First-principles data

[hybrid DFT (HSE06)] RhAg2Zn5 (I4/mmm), (100) surface, 9.8 Å film: N(E) within ~0.2 eV of EF = 0.195 states/eV per atom
[HSE12s+SOC] BaCuGe3 (I4mm), (100) surface, 6.8 Å film (remark: doubtful): N(E) within ~0.2 eV of EF = 0.396 states/eV per atom
[PBEsol+D3] monoclinic NaSbS2(001) slab, 11.3 Å film: computed band-gap energy = 0.8 eV [experiment: bulk NaSbS2 (monoclinic, C2/c): band gap 1.73 eV (powder, 300 K, UV-Vis diffuse reflectance)]
[DFT (PBEsol)] Cl3 H4 K1 Mn1 O2 (P-1, no. 2), point defect F_O (site 2 of 2), 1 in 8: total magnetization of the cell = 19 μB, highest spin magnetic moment among all atomic sites = 4.254 μB
[DFT (r2SCAN)] Cl2 Cr1 F1 (Immm, no. 71), point defect S_Cl, 1 in 16: total magnetization of the cell = 1 μB, highest spin magnetic moment among all atomic sites = 2.525 μB
[optB88-vdW+U] Cr1 Ge2 O8 V1 (Imm2, no. 44): highest spin magnetic moment among all atomic sites = 2.842 μB
[r²SCAN+D3(BJ)-ATM] C2 Sc1 Se2 Y3(11-20) slab (P3m1, no. 156), 9.1 Å film (remark: doubtful: it includes the strain energy of another functional's geometry): surface energy σ = 1.6 J/m^2
[vdW-DF-cx] Cu4 Rh1 Zn5(101) slab (P4/mmm, no. 123), 8.7 Å film: N(E) within ~0.2 eV of EF = 0.369 states/eV per atom
[r²SCAN+D3(BJ)] NbTi2Te6 (C2/m), sheet, 1 layer: E_form = -0.6 eV atom⁻¹
[hybrid DFT (HSE06)] SrLa4 (I4/mmm), Eu substituting for Sr, 1 in 5 (remark: doubtful: the cells may be in different spin or electronic states, so their differences needn't come from the stated change): substitution energy E_sub = -0.4 eV
[DFT (PBEsol)] Au1 Sr2 Zn3 (Imm2, no. 44): cell volume per atom = 24 Å³/atom
[DFT (PBEsol)] Ca2RhAl3 (P63/mmc), (10-10) surface, 9.6 Å film: E_vac − EF = 3.0 eV
[TASK] Hf2Ru6C (Fm-3m), N substituting for C, 1 in 4: N(E) within ~0.4 eV of EF = 0.835 states/eV per atom
[r²SCAN+SOC] Ba2GaSi3 (Fmmm), neutral Ga interstitial, 24-atom cell: N(E) within ~0.4 eV of EF = 0.489 states/eV per atom
[hybrid DFT (HSE06)] Ca4 Co3 Mg2 Rh1 (C2, no. 5): computed band-gap energy = 0.0 eV
[DFT (r2SCAN)] Cd1 Se1 Te2 Zn2(100) slab (I-4m2, no. 119), 4.3 Å film: surface energy σ = 0.3 J/m^2
[MACE-MPA-0 (machine-learned potential)] As4 Ga4 Hg1 S1 (R3m, no. 160): VRH shear modulus G = 26.89 GPa, Young's modulus (Voigt–Reuss–Hill average) = 70.07 GPa, single-crystal elastic constant C11 = 100.3 GPa, single-crystal elastic constant C12 = 39.03 GPa, single-crystal elastic constant C13 = 35.00 GPa, single-crystal elastic constant C33 = 114.8 GPa
[HISS] Cu1 Sc3(001) slab (Pnma, no. 62), 9.0 Å film: computed band-gap energy = 0.0 eV
[r²SCAN+SOC] Sr2LaCu9 (C2/m), neutral La-on-Sr antisite, 36-atom cell: N(E) within ~0.4 eV of EF = 0.518 states/eV per atom
[optB88-vdW] B3 BeS, point defect Si_S, 1 in 27: total magnetization of the cell = 1.997 μB, highest spin magnetic moment among all atomic sites = 0.403 μB
[MACE-MPA-0 (machine-learned potential)] Cr2CoC (Pnma): VRH shear modulus G = 109.1 GPa, Young's modulus (Voigt–Reuss–Hill average) = 284.7 GPa, Hill-averaged Poisson ratio = 0.304, isotropic aggregate VP = 7.042 km s⁻¹, S-wave velocity of the polycrystalline material = 3.733 km s⁻¹, θD^el = 591.2 K
[DFT (r2SCAN)] monoclinic Ga2S3, point defect Li_Ga (site 1 of 2), 1 in 24: substitution energy E_sub = 1.3 eV
[hybrid DFT (HSE06)] Co2 Si3 W1 (P-4m2, no. 115), neutral point defect Vac_Co, 24-atom cell: computed electronic gap between occupied and empty levels = 0.000 eV
[DFT (PBEsol)] Co5 Ta1(100) slab (Cmmm, no. 65), 3.6 Å film: N(E) within ~0.2 eV of EF = 1.469 states/eV per atom, highest spin magnetic moment among all atomic sites = 1.496 μB